Computed values

formula  symmetry  case  measured  functional  remark  result
Ag₄Cl₃Br  I4̄2m, No. 121  +1.5% [001] uniaxial strain  -  DFT-r2SCAN  -  energy relative to the unstrained cell 0.031 meV/atom; uniaxial stress, positive in tension 0.024 GPa
Ge₃Si₆C  Cm, No. 8  -  -  DFT-r2SCAN  -  formation energy 0.2 eV per atom
Cs3La3Te5S  Cm  -  -  TM  -  volume 41 Å³ per atom
Cd₂SeTe  Pmn2₁, No. 31  -  -  DFT-r2SCAN  -  formation energy -0.7 eV per atom
La₂CuSi  Pmmm, No. 47  -  -  DFT-HSE06  -  bulk modulus 56 GPa
orthorhombic InS  Pnnm, No. 58  -  -  PET-OMAD-S (machine-learned potential)  -  shear modulus (Hill average) 20.26 GPa; Young's modulus (Hill average) 50.19 GPa; Poisson's ratio (Hill average) 0.238; longitudinal speed of sound in a polycrystal 3.340 km/s; transverse speed of sound in a polycrystal 1.957 km/s; elastic Debye temperature 227.0 K
SiGeN₂O  P1, No. 1  +0.75% biaxial strain parallel to (001)  -  DFT-HSE06  -  longest distance from Si to its first shell of neighbours 1.748 Å; strain normal to the (001) plane -0.330 %
Ga₃Al₅As₄Sb₄  R3m, No. 160  -  -  PET-OMAD-S (machine-learned potential)  -  elastic constant C44 27.47 GPa; Poisson's ratio (Hill average) 0.270; Vickers hardness (empirical estimate) 4.548 GPa; longitudinal speed of sound in a polycrystal 4.590 km/s; transverse speed of sound in a polycrystal 2.575 km/s; elastic Debye temperature 288.6 K
ZrPt₂S₅Se  Cm, No. 8  -  -  DFT-r2SCAN  -  theoretical smallest direct gap 0.918 eV
W₂AuPd₃  Pmm2, No. 25  +0.8% [001] uniaxial strain  -  r2SCAN+D3(BJ)+SOC  -  density of states within about 0.2 eV of the Fermi level 0.504 states/eV per atom; energy relative to the unstrained cell 0.993 meV/atom; uniaxial stress, positive in tension 2.593 GPa
Sr₅LaMg₂Ag₄  I4/mmm, No. 139  -  -  DFT-HSE06  -  theoretical band gap 0.0 eV
WMoPt₂  Pmm2, No. 25  -  -  DFT-PBEsol  -  lowest optical phonon at the zone centre (negative if imaginary) 94.39 cm⁻¹; electron-phonon coupling constant λ 0.411; electrons' mean free path at 300 K 5.726 nm
ScCuMnGe2  I-4m2  -  -  DFT-r2SCAN  -  formation energy -0.4 eV per atom
CaMg₂Pt₃  P4/mmm, No. 123  using the CaMg₂Au₃ cell parameters  -  DFT-HSE06  -  density of states within about 0.2 eV of the Fermi level 0.303 states/eV per atom
L12 Pt₃Sn  -  -  -  HISS  -  density of states within about 0.4 eV of the Fermi level 0.228 states/eV per atom; highest zone-centre vibration of the computed cell 188.4 cm⁻¹
IrB  P63/mmc  -  -  rMS-RPBEl  -  density of states within about 0.2 eV of the Fermi level 0.141 states/eV per atom
CsRb₂KAu₂Bi₂  Pm, No. 6  -  -  MACE-MPA-0+D3(BJ) (machine-learned potential)  -  formation energy -0.4 eV per atom
MgScInAl  Pmmm, No. 47  -  -  AM05  -  theoretical band gap 0.0 eV
Cu₂SnSiO₆  Pmm2, No. 25  -  -  HSE06+D3(BJ)  not the ground state  formation energy -1.5 eV per atom
MgCd2S3  P3m1  -  -  DFT-PBEsol  -  lowest optical phonon at the zone centre (negative if imaginary) 27.69 cm⁻¹; mean electronic relative permittivity 5.443; long-wavelength refractive index (mean over directions) 2.333
Cs₂NaLuBr₆  Fm3̄m, No. 225  using the Cs₂NaLuCl₆ cell parameters  -  DFT-HSE06  -  theoretical smallest direct gap 5.703 eV
Hf₂TiTe₆  P3̄m1, No. 164  -1% biaxial strain parallel to (0001)  -  r2SCAN+D3(BJ)  -  volume 29 Å³ per atom
Y₃Mg₂In  P4/mmm, No. 123  using the Y₃Ag₂In cell parameters  -  DFT (LDA)  -  density of states within about 0.2 eV of the Fermi level 1.041 states/eV per atom
K₂Ba₂BiSb  P4̄m2, No. 115  1/1 superlattice  -  PET-MAD-S 1.6 (machine-learned potential)  -  volume 48 Å³ per atom
TaRuFe₄  F4̄3m, No. 216  -  -  AM05  doubtful: it includes the strain energy of another functional's geometry  formation energy -0.1 eV per atom
Li₂CaI₄  C2/m, No. 12  -  -  DFT-r2SCAN  -  volume 37 Å³ per atom
Mg₂ZrS₄  C2/m, No. 12  -  -  MACE-MPA-0 (machine-learned potential)  -  bulk modulus 40 GPa
HfB  Pnma  on the lattice of TiB  -  DFT-PBEsol  -  density of states within about 0.2 eV of the Fermi level 0.501 states/eV per atom
CaCuZnAl  R3m  -  -  DFT-PBEsol  -  elastic constant C13 22.26 GPa; elastic constant C33 72.06 GPa; elastic constant C44 21.81 GPa; Drude plasma energy (mean over directions) 5.683 eV; Drude plasma energy (in the basal plane) 6.355 eV; Drude plasma energy (along c) 4.018 eV
ZnTe  F-43m  -  volume 28.22 Å³/atom (diffraction)  DFT (LDA)  -  volume 27 Å³ per atom
Mg₂CdI₆  C2/m, No. 12  -  -  rVV10  -  mean electron effective mass 0.67 electron masses
Mg2CdZnSe4  P-4m2  -  -  OFR2  -  volume 25 Å³ per atom